crystal; symmetry; theory; bulk modulus [GPa]; observed
Y3Ga5O12; Ia-3d, cubic; PET-OMAD, Reuss's bound at 300 K, on a structure that the potential relaxed and DFT didn't; 159; bulk modulus 175 GPa (garnet, single crystal, from measured elastic constants, Brillouin scattering)
FeOCl; Pmmn, orthorhombic; r2SCAN0, Reuss's bound, as under hydrostatic pressure; 14; bulk modulus 45 GPa (FeOCl type, 6 K, XRD equation of state)
α-quartz-type GaAsO4; P3_121, trigonal; vdW-DF3-opt2; 37; -
Zr2SnC MAX phase; P63/mmc; SCAN; 141; -
YB6; Pm-3m, cubic; RPBE; 166; bulk modulus 165.9 GPa (cubic CaB6-type, 300 K, synchrotron X-ray diffraction in diamond anvil cell)
chalcopyrite ZnGeAs2; -; optB86b-vdW; 63; -
fluorite CdF2; -; PBEsol, Reuss's bound at 300 K, on the crystal relaxed again in that; 99; bulk modulus 106 GPa
smithsonite (ZnCO3); R-3c; PET-MAD, Reuss's bound at 300 K, on a structure that the potential relaxed and DFT didn't; 116; bulk modulus 124 GPa (compression equation of state)
rock-salt EuSe; Fm-3m; rVV10; 48; bulk modulus 52 GPa (cubic)
2H-SnS2; -; rVV10, under hydrostatic pressure; 30; bulk modulus 29 GPa (berndtite, single crystal, isothermal, linear P-V fit to 5 GPa, static compression)
Pb5Ge3O11; P3; GGA-PBEsol; 37; bulk modulus 39.44 GPa (trigonal, single crystal, 298 K, Hill average of single-crystal constants, adiabatic, resonance)
corundum-type V2O3; -; vdW-DF-cx; 249; bulk modulus 175 GPa (karelianite, corundum type, 300 K)